{"formula": "InMnGaF6", "sg": "P312", "xc": "MS2", "mean electron mass [electron masses]": 0.50}
{"formula": "tetragonal Ti₄MnAu₃", "sg": "P4/mmm", "case": "lattice fixed to that of Ti₄MnCu₃", "xc": "HSE", "calculated band gap [eV]": 0.00}
{"formula": "RbBaP", "sg": "F-43m", "xc": "WC", "onset of strong absorption (10 per μm) [eV]": 1.876, "reflectance at 589 nm [%]": 33.81, "refractive index at 589 nm": 3.535, "extinction coefficient at 589 nm": 0.892, "refractive index at 193 nm": 0.858, "extinction coefficient at 193 nm": 1.478}
{"formula": "triclinic C₄H₆N₄O₃S₂", "sg": "P1̄", "case": "at 4 GPa", "xc": "r2SCAN+D3(BJ)-ATM", "volume [Å³ per atom]": 9.0, "experiment": "C4H6N4O3S2 (P-1) at ambient pressure: volume 10.81 Å³/atom (100 K, diffraction)"}
{"formula": "triclinic C₁₆H₁₁BrO", "sg": "P1", "xc": "r2SCAN+D3(BJ)", "remark": "doubtful", "mean electron mass [electron masses]": 5.40}
{"formula": "triclinic C₂₆H₁₇F₂NO₄", "sg": "P1̄", "case": "at 2 GPa", "xc": "rVV10", "volume [Å³ per atom]": 8.8, "experiment": "C26H17F2NO4 (P-1) at ambient pressure: volume 10.11 Å³/atom (173 K, diffraction)"}
{"formula": "cubic Be₄FeGe", "sg": "F4̄3m", "xc": "PET-OMat-S (machine-learned potential)", "shear modulus (Hill average) [GPa]": 123.7, "Young's modulus (Hill average) [GPa]": 291.1, "elastic constant C11 [GPa]": 346.8, "elastic constant C12 [GPa]": 51.41, "elastic constant C44 [GPa]": 109.9, "Poisson's ratio (Hill average)": 0.176}
{"formula": "monoclinic C₂H₈MgN₂O₄S₂", "sg": "P2₁/c", "case": "at 8 GPa", "xc": "rVV10", "remark": "doubtful", "hole mass (harmonic mean over directions) [m_e]": 3.150}
{"formula": "MoCl3", "sg": "Pm-3m", "xc": "r²SCAN", "density of states within about 0.2 eV of the Fermi level [states/eV per atom]": 1.187, "mean Fermi velocity [10⁵ m/s]": 3.562}
{"formula": "triclinic Cr₂VNb₂N₅", "sg": "P1̄", "case": "C2/m-type ordering", "xc": "HSE", "calculated band gap [eV]": 0.00}
{"formula": "orthorhombic BeZnSeTe", "sg": "Pmm2", "xc": "GGA-PBEsol", "calculated band gap [eV]": 1.40}
{"formula": "PdNiAu6", "sg": "I4/mmm", "xc": "PET-OMat-S (machine-learned potential)", "energy of formation [eV per atom]": -0.01}
{"formula": "rhombohedral ordered In₀.₇₅Ga₀.₂₅Te₀.₂₅Se₀.₇₅", "sg": "R3m", "case": "-2.4% [112̄0] uniaxial strain", "xc": "TM", "calculated band gap [eV]": 0.26}
{"formula": "Ca2MgAg4Ga3", "sg": "P-4m2", "xc": "r²SCAN", "calculated band gap [eV]": 0.00}
{"formula": "rhombohedral double perovskite Ba₂BiSbO₆", "case": "biaxially strained by +1% in the (0001) plane", "xc": "QSGW", "onset of strong absorption (10 per μm) [eV]": 4.901, "reflectance at 589 nm [%]": 12.45, "refractive index at 589 nm": 2.090, "extinction coefficient at 589 nm": 0.000, "refractive index at 193 nm": 2.538, "extinction coefficient at 193 nm": 0.797}
{"formula": "trigonal Ti₂ZrSe₄Te₂", "sg": "P3̄m1", "xc": "rev-vdW-DF2", "energy of formation [eV per atom]": -1.08}
{"formula": "YZn2Al", "sg": "P63/mmc", "case": "on the lattice of YPd2Al", "xc": "r²SCAN", "mean distance to the nearest neighbour [Å]": 2.705, "mean distance from the Zn site to its 11 nearest neighbours [Å]": 2.876}
{"formula": "trigonal V₆O", "sg": "P3̄1m", "xc": "LDA", "density of states within about 0.2 eV of the Fermi level [states/eV per atom]": 1.430}
{"formula": "orthorhombic C₅H₃Br₂N", "sg": "Fmm2", "xc": "HSE06+D3(BJ)", "calculated band gap [eV]": 4.52}
{"formula": "rhombohedral CdRhCl₆", "sg": "R3̄", "xc": "GGA-PBEsol", "reflectance at 589 nm [%]": 24.89, "refractive index at 589 nm": 2.806, "extinction coefficient at 589 nm": 0.676, "refractive index at 193 nm": 1.231, "extinction coefficient at 193 nm": 0.357}
{"formula": "rhombohedral Ge₃Si₆C₅", "sg": "R3m", "case": "at 3 GPa", "xc": "rev-vdW-DF2", "volume [Å³ per atom]": 12.7}
{"formula": "rhombohedral Rh₄Ga₃Ge", "sg": "R3", "xc": "MACE-MPA-0 (machine-learned potential)", "lowest optical phonon at the zone centre (negative if imaginary) [cm⁻¹]": 101.8}
{"formula": "tetragonal ordered In₀.₂₅Ga₀.₅Al₀.₂₅As", "sg": "P4̄2m", "xc": "HSE", "density [g/cm³]": 5.005, "mean distance to the nearest neighbour [Å]": 2.485, "lattice constant a [Å]": 5.772, "lattice constant c [Å]": 5.785, "mean distance from the As site to its 4 nearest neighbours [Å]": 2.503}
{"formula": "cubic Au₇Pb", "sg": "Fm3̄m", "xc": "HSE", "lowest optical phonon at the zone centre (negative if imaginary) [cm⁻¹]": 39.53}